Task: estimate the PET-MAD-S 1.6 (machine-learned potential) result for the (100) surface plane of Ga₃As₂Sb (I-4m2, No. 119) (film 8.2 angstroms in thickness).
Answer: γ_surf 0.61 J m-2

Task: estimate the optB86b-vdW result for a 2D form of indium monotelluride (InTe) (P-6m2, No. 187) (3-layer).
Answer: electron affinity (EA) 4.29 eV

Q: What does GGA-PBE give for orthorhombic cadmium stannate?
A: The ΔEf is -1.31 eV/atom.

Q: What does LAK give for a substitutional Mn atom in niobium (Nb) (Im-3m, No. 229) (doped with 12.5% manganese)?
A: The N(E) within ~0.4 eV of EF is 1.218 states/eV per atom.

Task: estimate the PBE+D3(BJ) result for a 2D form of gallium(II) sulfide (GaS) (P-6m2, No. 187) (4-layer).
Answer: ionization potential 5.71 eV
When GaS (P63/mmc) is measured, the ionisation energy is 6.5 eV (ultraviolet photoemission in ultrahigh vacuum).

Task: estimate the PBE0 result for CsK₃IBr₃ (Pm-3m, No. 221).
Answer: theoretical largest Eg near the Fermi energy 5.923 eV and theoretical HOMO-LUMO energy gap ΔEHL 5.923 eV

Q: What does GGA-PBE give for the (0001) surface plane of ordered W₀.₇₅Mo₀.₂₅ (R-3m, No. 166) (film 4.6 angstroms in thickness)?
A: The average distance from each atom to its closest neighbor is 2.494 angstrom, the distance between the top and bottom atomic planes of the slab is 3.237 angstrom and the minimum nearest-neighbour distance is 2.433 angstrom.

Q: What does rev-vdW-DF2 give for a 2D form of ordered NiCl₁.₅Br₀.₅ (C2/m, No. 12) (1 monolayer)?
A: The cleaving energy is 0.23 J m-2.

Q: What does r²SCAN give for the (010) surface of SnGe2STe2 (Cm) (8.4 Å film)?
A: The ionization potential is 4.83 eV.

Q: What does optB86b-vdW give for a (0001) slab of ordered Mg₀.₇₅Cd₀.₂₅ (film thickness ~10 Å)?
A: The theoretical bandgap energy is 0.00 eV.

Q: What does GGA-PBE give for neutral antisite C on the Si sublattice in Si₄GeC₃ (P-43m, No. 215) (32-atom supercell) (remark: doubtful)?
A: The N(E) within ~0.4 eV of EF is 0.109 states/eV per atom.

Q: What does LDA give for a (001) slab of yttrium antimonide (YSb) (film thickness ~9 Å)?
A: The N(E) within ~0.2 eV of EF is 0.138 states/eV per atom.